| compound | space group | experiment | method | shear modulus of a randomly oriented polycrystal [GPa] | orientation-averaged Young's modulus [GPa] | effective isotropic Poisson ratio | elastic constant C11 [GPa] | elastic constant C12 [GPa] | elastic constant C13 [GPa] |
|---|---|---|---|---|---|---|---|---|---|
| monoclinic zinc tungsten oxide | - | - | B3LYP | 35.5 | 97.6 | 0.374 | 220 | 76.2 | 112 |
| CaTiSiO5 (calcium titanosilicate) | C2/c | - | PBE0 | 79.1 | 199 | 0.257 | 199 | 81.2 | 66.1 |
| Li2O | Fm-3m | Young's modulus = 140 GPa (ceramic), C11 = 202 GPa (300 K, inelastic neutron scattering), C12 = 21.5 GPa (300 K, inelastic neutron scattering) | rev-vdW-DF2 | 71.3 | 166 | 0.161 | 206 | 19.1 | 19.1 |
| wurtzite CdS | P63mc | shear modulus = 15 GPa (hexagonal, polycrystal, 293 K), Young's modulus = 42 GPa (hexagonal, 293 K, polycrystal average from single-crystal data), Poisson's ratio = 0.38, C11 = 85.65 GPa (hexagonal, single crystal, constant electric field), C12 = 54 GPa, C13 = 51 GPa | vdW-DF3-opt2 | 15.7 | 43.3 | 0.376 | 80.1 | 50.3 | 43.0 |